Computed values

vdW-DF predicts that NbRuIrCu in Pmmm (+2.4% biaxial strain in the (001) plane) has an atomic volume of 15.4 Å³ per atom.
PET-OMAD-S+D3(BJ) (machine-learned potential) predicts that n-butane (C4H10) has an atomic volume of 7.3 Å³ per atom.
GGA-PBEsol gives sodium metathioantimonite in C2/m an atomic volume of 22.3 Å³ per atom. Measurements on NaSbS2 (P-1) find a volume of 23.95 Å³/atom (diffraction).
r²SCAN gives In2Ga3As3Sb2 in R3m an atomic volume of 27.6 Å³ per atom.
r²SCAN predicts that SiGe9 in I-4m2 has an atomic volume of 22.5 Å³ per atom.
GGA-PBEsol predicts that BaCoC2O6 in R-3m (spins alternating (0001) planes) has an atomic volume of 11.9 Å³ per atom.
r²SCAN gives Cu2CdSiSe4 in I-42m an atomic volume of 22.4 Å³ per atom.
AM05 predicts that AgAl2Te4 in P-42m has an atomic volume of 31.2 Å³ per atom.
MACE-MPA-0 (machine-learned potential) predicts that Sr3Ga3Ge2TaO14 in P321 (+2% biaxial strain in the (0001) plane) has an atomic volume of 14.5 Å³ per atom.
r2SCAN+rVV10 gives Sn2H2Cl4 in P2_1/c an atomic volume of 24.6 Å³ per atom.
HSE predicts that Ca3CuN2O in P4/mmm (+1% uniaxial strain along [001]) has an atomic volume of 15.0 Å³ per atom.
r²SCAN predicts that KTcBr6 in R-3 has an atomic volume of 32.2 Å³ per atom.